Simulation summary

With SCAN, we obtain for orthorhombic CsGeI₂Br (Pmm2) a calculated band gap of 1.5 eV.
With PBE, we obtain for rhombohedral PdCoOSe (R3m) a calculated band gap of 0.0 eV.
With LDA (VWN), we obtain for monoclinic CoPtNi₂Si₄ (P2₁/m) ((001)-plane biaxial strain: -0.8%) a calculated band gap of 0.0 eV.
Experiment gives Ga2AlN3 (alloy, P63mc) a band gap of 4.09 eV (film, photoluminescence peak). Calculations on trigonal Ga₂AlN₃ (P3m1) with WC yield a calculated band gap of 2.3 eV.
With PBE, we obtain for monoclinic KYCd₂Cl₈ (Cm) a calculated band gap of 3.2 eV.
Calculations on SnSiO4 (Cmmm) (+0.75% biaxial strain in the (001) plane) with GW (G0W0 from PBE) yield a calculated band gap of 4.0 eV.
With PBE+U, we obtain for tetragonal BaSrHf₂O₆ (P4/mmm) a calculated band gap of 3.7 eV.
As measured, Mg0.5Zn0.5O (alloy, P63mc) has a band gap of 4.5 eV (film). Calculations on orthorhombic ordered Mg₀.₅Zn₀.₅O (Pmn2₁) (P = 10 GPa) with WC yield a calculated band gap of 2.0 eV.